YGe2NbO6 in Amm2; SOGGA (remark: doubtful: it includes the strain energy of another functional's geometry); heat of formation -2.23 eV/atom
HfAgZn in I4mm; PET-OMAD-S (machine-learned potential); heat of formation -0.12 eV/atom
Be2Zn2CdSSe4 in Imm2; r2SCAN; heat of formation -0.85 eV/atom
KInS in Cmcm; PBEsol; heat of formation -0.78 eV/atom
W2Co2NiRh in C2; PBEsol; heat of formation -0.05 eV/atom
BaO6Br2 in C2/c; HSE06; heat of formation -0.66 eV/atom [lab value: formation enthalpy = -752.7 kJ/mol (compiled standard thermochemical table)]
Fe2NiGa in I4/mmm; PET-OMat-S (machine-learned potential); heat of formation -0.16 eV/atom
Zr2PdAl in P4/mmm; OFR2 (remark: doubtful: it includes the strain energy of another functional's geometry); heat of formation -0.54 eV/atom
CsRb3Cu2As2 in Pm; PET-OMat-S (machine-learned potential); heat of formation -0.30 eV/atom
MgScGa in Pnma; PET-OMat-S (machine-learned potential); heat of formation -0.40 eV/atom
Cd5Pb3S2Se2Te4 in Fmmm; r2SCAN; heat of formation -0.45 eV/atom
In2Al4N3P3 in Cm; optB86b-vdW (remark: doubtful: it includes the strain energy of another functional's geometry); heat of formation -0.39 eV/atom
La4GaSb in C2/c; r2SCAN+SOC; heat of formation -0.72 eV/atom
Na3LiPtO4 in Cm; PBEsol; heat of formation -1.23 eV/atom
Au3ZnSn3 in R-3; HSE06 (remark: doubtful: it includes the strain energy of another functional's geometry); heat of formation -0.04 eV/atom
CoNiCu4 in Cm; MACE-MPA-0 (machine-learned potential); heat of formation 0.09 eV/atom
SrSn2Se3 in Pmc2_1; PET-OMAD-S (machine-learned potential); heat of formation -0.91 eV/atom
RhInBi in F-43m; PBEsol; heat of formation -0.22 eV/atom
In6NP3As2 in Cm; PBEsol; heat of formation -0.08 eV/atom
Pd2InAl in P4/mmm; PBEsol; heat of formation -0.72 eV/atom
Sn3CSi12 in Fmm2; PBEsol; heat of formation 0.16 eV/atom
HfTi2PtAu2Al3 in Amm2; r2SCAN-L (remark: doubtful: it includes the strain energy of another functional's geometry); heat of formation -0.63 eV/atom
Ba3Pd2Ag7 in R-3m; r2SCAN; heat of formation -0.24 eV/atom
antifluorite Mg2C; LDA; heat of formation 0.61 eV/atom
ZrCrAlC in P-6m2; r2SCAN (remark: doubtful: it includes the strain energy of another functional's geometry); heat of formation -0.35 eV/atom
Ni6Zn8Ga in R-3; r2SCAN; heat of formation -0.15 eV/atom
SrNi2Ge2 in I4/mmm; r2SCAN+rVV10; heat of formation -0.53 eV/atom
Sc4Mn4PbSi3 in I4mm; r2SCAN; heat of formation -0.52 eV/atom
Zr5RuCo4 in P4/mmm; r2SCAN; heat of formation -0.41 eV/atom
Sc2Cu5NiGe in Cm; PBEsol; heat of formation -0.30 eV/atom
beta-NaFeO2-type ZnGeN2; vdW-DF-cx (remark: doubtful: it includes the strain energy of another functional's geometry); heat of formation -0.44 eV/atom
Fe2CoPt3 in P4/mmm; AM05 (remark: doubtful: it includes the strain energy of another functional's geometry); heat of formation -0.14 eV/atom